First-principles data

DFT-HSE06 run on Li3Al2GaS6 [Cm] finished: average volume per atom = 17 Å3/atom
rev-vdW-DF2 run on Hf3ZrS8 [Cm] finished: average volume per atom = 22 Å3/atom
DFT-r2SCAN run on VFe2Pd4Pt2 [C2/m] (remark: doubtful) finished: average volume per atom = 14 Å3/atom
MACE-MPA-0 (machine-learned potential) run on Ta2WSi2 [P4/mbm] finished: average volume per atom = 15 Å3/atom
rigid-ion Morse (force field) run on Ca4CoNiO6 [C2/m] (remark: doubtful: it relaxed to a cell whose proportions differ from the given one's by over 8%) finished: average volume per atom = 13 Å3/atom
DFT-PBEsol run on Ti2MoGa2 [P4/mbm] finished: average volume per atom = 15 Å3/atom
DFT-PBEsol run on mercury sulfide [Pmn2_1] finished: average volume per atom = 24 Å3/atom; vs experiment: HgS (F-43m): volume = 25.05 Å³/atom (diffraction)
MACE-MPA-0 (machine-learned potential) run on zeta′-Au5Sn finished: average volume per atom = 19 Å3/atom; vs experiment: volume = 17.88 Å³/atom (diffraction)
r²SCAN+D3(BJ)-ATM run on KClF2 [R-3m] finished: average volume per atom = 23 Å3/atom
DFT-r2SCAN run on manganese aluminum germanide [Pnma] finished: average volume per atom = 13 Å3/atom; vs experiment: MnAlGe (P4/nmm): volume = 15.15 Å³/atom (diffraction)
DFT-PBEsol run on MgCd3S3Se [P3m1] finished: average volume per atom = 25 Å3/atom
DFT-PBEsol run on Sr6SiGeO2 [Pmn2_1] finished: average volume per atom = 25 Å3/atom
DFT-r2SCAN run on FeSi4As4 [P1] finished: average volume per atom = 18 Å3/atom
DFT-r2SCAN run on In2SbP [P-4m2] finished: average volume per atom = 30 Å3/atom
vdW-DF3-opt1 run on K2SiAsP [Ima2] finished: average volume per atom = 27 Å3/atom
DFT-PBEsol run on CsKLaBiSe4 [P2/m] finished: average volume per atom = 33 Å3/atom
PET-MAD-S 1.6 (machine-learned potential) run on Sn2CGe [Pmc21] finished: average volume per atom = 22 Å3/atom
DFT-PBEsol run on RuPSe [P2_1/c] finished: average volume per atom = 16 Å3/atom
DFT-r2SCAN run on Ag3SF2 [Immm] finished: average volume per atom = 16 Å3/atom
DFT-PBEsol run on Ga2AsSb [C2/m] finished: average volume per atom = 21 Å3/atom
DFT-r2SCAN run on CaSiO3 [Cmcm] finished: average volume per atom = 9 Å3/atom; vs experiment: CaSiO3 (P-1): volume = 13.26 Å³/atom (diffraction)
DFT-PBEsol run on Sr4Pd8BiSb3 [Fmm2] finished: average volume per atom = 23 Å3/atom
DFT-r2SCAN run on Ti2Ag3 [P4/nmm] finished: average volume per atom = 17 Å3/atom
HSE12s run on La4BiAsPTe [P2/m] finished: average volume per atom = 32 Å3/atom